Simulation summary

* Cu$_3$AgCl$_4$ (I$\bar{4}$2m, no. 121), +0.8% biaxial strain in the (001) plane: HSE06 (remark: without LO-TO splitting) top optical phonon 224 cm⁻¹
* KAgH$_2$F$_4$ (I422, no. 97): PBEsol static permittivity 13.1
* Sr$_2$PdPt (R3m, no. 160): PBEsol (remark: without LO-TO splitting) top optical phonon 200 cm⁻¹
* post-perovskite MgGeO$_3$ (Cmcm, no. 63), -2% biaxial strain in the (010) plane: rMS-RPBEl energy relative to the unstrained cell 12.30 meV/atom, mean in-plane stress, positive in tension -9.575 GPa
* BaSr2ZrAl2O9 (P-3m1): LDA volume 11.9 Å³ per atom
* Ti$_2$WNi (Fm$\bar{3}$m, no. 225): HSE06 bulk modulus 188 GPa
* CaNiAlSi2 (I-4m2), on the lattice of CaPdAlSi2: r2SCAN density of states within about 0.2 eV of the Fermi level 0.251 states/eV per atom
* Hf$_2$N$_2$S (P$\bar{3}$m1, no. 164), at 6 GPa: MS2 volume 13.6 Å³ per atom
* Au2MgSiTe4 (I-4): HSE06 computed smallest direct gap 0.924 eV, hole mass (harmonic mean over directions) 0.228 m_e
* B3 BeTe, +3.38% shear strain between [110] and [001]: r2SCAN0 computed smallest direct gap 5.002 eV [measured: unstrained BeTe (F-43m): smallest direct gap = 4.2 eV]
* NaZnAsO4 (I-4): PBEsol bulk modulus 50 GPa
* Li$_3$PTeSe$_3$ (Cm, no. 8): r2SCAN computed band gap 1.87 eV
* Mg$_3$V$_2$O$_8$ (Cmce, no. 64): r2SCAN+rVV10 computed smallest direct gap 3.739 eV [measured: optical gap = 3.85 eV (fundamental absorption boundary, optical absorption)]
* Cs$_2$Rb$_2$AuI$_2$Br (Cmmm, no. 65): PBEsol mean electronic relative permittivity 2.996, long-wavelength refractive index (mean over directions) 1.731
* In$_4$GaSb$_5$ (R3m, no. 160): PBEsol density of states within about 0.2 eV of the Fermi level 0.049 states/eV per atom
* PbSi$_4$C$_5$ (P3m1, no. 156): PET-MAD-S 1.6 (machine-learned potential) lowest optical phonon at the zone centre (negative if imaginary) 81.17 cm⁻¹, mean lattice thermal conductivity at 300 K 107.3 W/(m K), lattice thermal conductivity across the c axis at 300 K 147.6 W/(m K), lattice thermal conductivity along the c axis at 300 K 26.80 W/(m K), mean lattice thermal conductivity at 300 K with a single isotope of each element 114.5 W/(m K)
* SiSnO$_4$ (P2$_1$/c, no. 14): r2SCAN computed smallest direct gap 2.975 eV
* Sr$_2$PtSe (R$\bar{3}$m, no. 166): GW (G₀W₀@r2SCAN) computed band gap 2.03 eV
* Mg$_2$SeTe (P4/mmm, no. 123): N12 elastic constant C13 27.20 GPa, elastic constant C33 111.6 GPa, elastic constant C44 34.47 GPa, Poisson's ratio (Hill average) 0.222, longitudinal speed of sound in a polycrystal 4.746 km/s, transverse speed of sound in a polycrystal 2.836 km/s
* Cd$_3$STe$_2$ (P6$_3$mc, no. 186): PBEsol (remark: without LO-TO splitting) top optical phonon 278 cm⁻¹
* InAl$_4$N$_2$As$_3$ (R3m, no. 160), on the lattice of InGa4N2As3: HSE06 density of states within about 0.2 eV of the Fermi level 0.054 states/eV per atom
* RbAlO$_2$ (I$\bar{4}$2d, no. 122): r2SCAN hole mass (harmonic mean over directions) 1.825 m_e
* LiNbRhGa (F$\bar{4}$3m, no. 216): HSE06 computed smallest direct gap 1.534 eV, hole mass (harmonic mean over directions) 0.287 m_e
* RbReCl$_6$ (R$\bar{3}$, no. 148): rev-vdW-DF2 net moment 0.25 μB per atom
* ZrSnSSe$_3$ (P3m1, no. 156), at 2 GPa: PET-MAD-S 1.6+D3(BJ) (machine-learned potential) (remark: without LO-TO splitting) top optical phonon 310 cm⁻¹
* AuCu (I4$_1$/amd, no. 141): MACE-MPA-0 (machine-learned potential) energy of formation -0.03 eV per atom [measured: AuCu (P4/mmm): formation enthalpy = -18 kJ/mol, or -0.091 eV/atom]
* CdZnSSe (P3m1, no. 156): HSE06 (remark: without LO-TO splitting) top optical phonon 327 cm⁻¹
* KTaAs$_2$ (I$\bar{4}$2d, no. 122), +1.6% biaxial strain in the (001) plane, other dimensions held: evGW@r2SCAN computed band gap 1.16 eV
* Sc$_3$Co$_2$PdAg$_3$Zn$_3$ (Imm2, no. 44): PBEsol net moment 0.05 μB per atom
* Zr2AlC (R-3m): PBEsol resistivity times mean free path, ρλ (in the basal plane) 13.90 10⁻¹⁶ Ω m², resistivity times mean free path, ρλ (along c) 49.51 10⁻¹⁶ Ω m²
* Ta$_3$Nb$_4$ (I4/mmm, no. 139): r2SCAN lowest optical phonon at the zone centre (negative if imaginary) 37.09 cm⁻¹
* Zr$_2$TiHfN$_4$ (P3m1, no. 156): WC computed band gap 0.00 eV